Calculated properties

formula, space group, system, functional, remark, result, measured
cubic Pd₂LiBi, No. 221, -, SevenNet-0 (machine-learned potential), -, isotropic shear modulus μ (Hill approximation) 10.45 GPa; polycrystalline Young's modulus (Hill) 30.14 GPa; maximum zone-centre vibrational frequency of the computational cell 446.6 1/cm; total-energy difference E − E(ordered Fm-3m) 36.49 meV per atom; ν (Hill average) 0.442, -
rhombohedral ordered In₀.₂Al₀.₈N, No. 160, -, PBEsol, -, volumetric mass density 4.258 g/cc; average nearest-neighbor distance ⟨dNN⟩ 1.907 angstrom; unit cell dimension a 3.173 angstrom; lattice constant c 39.28 angstrom; average N-site bond length (4 nearest neighbors) 1.953 angstrom, -
trigonal ZnSiCl₆, No. 147, -, PBEsol+D3(BJ), -, electron effective mass m* 1.28 m_0, -
Mn2Cu3In, Cmc21, -, PBE, -, magnetic moment per atom 0.0 μB per atom, -
tetragonal Ba₂ZrTiO₆, No. 99, -, MACE-MPA-0 (machine-learned potential), -, volume per atom 14 Å³ per atom, -
ordered Zr₀.₅Ti₀.₅Se₂, -, ultrathin sheet, PBE, doubtful, density of states within about 0.2 eV of the Fermi energy 0.140 states/eV per atom, -
Na3Cu5O4, Cm, -1.6% biaxial strain in the (001) plane, PBE, -, computed band gap Eg 0.7 eV, -
tetragonal TiTaCo₆, No. 123, -, PBE, -, magnetic moment per atom 0.5 μB per atom, -
B1 sodium hydride, -, -1.5% isotropic strain within the (001) plane, PBEsol, -, volume per atom 13 Å³ per atom, unstrained NaH (Fm-3m): volume = 14.53 Å³/atom (diffraction)
cubic ordered Sn₀.₃₇₅Si₀.₁₂₅Ge₀.₅, No. 215, -, rev-vdW-DF2, -, E_f 0.1 eV atom⁻¹, -
rhombohedral SbAlNP, No. 160, -, r²SCAN, -, volume per atom 18 Å³ per atom, -
trigonal PtSeTe, No. 156, -, PBE+D3(BJ), -, density of states within about 0.2 eV of the Fermi energy 0.339 states/eV per atom; isotropic shear modulus μ (Hill approximation) 42.53 GPa; polycrystalline Young's modulus (Hill) 107.4 GPa; elastic modulus C11 176.7 GPa; elastic modulus C12 59.89 GPa; elastic modulus C13 48.80 GPa, -
trigonal PtSiCSn, No. 156, -, r²SCAN, -, E_f 0.1 eV atom⁻¹, -
WMoO6, Pmm2, -, vdW-DF2, -, configurational energy relative to the ordered Pmma structure containing 67% unlike pairs -0.906 meV per atom, -
trigonal InBNP, No. 156, -, r²SCAN, -, B0 137 GPa, -
rock-salt YTe, Fm-3m, -, PBEsol, -, density of states within about 0.2 eV of the Fermi energy 0.604 states/eV per atom; average electron speed at the Fermi level 7.579 10⁵ m/s, -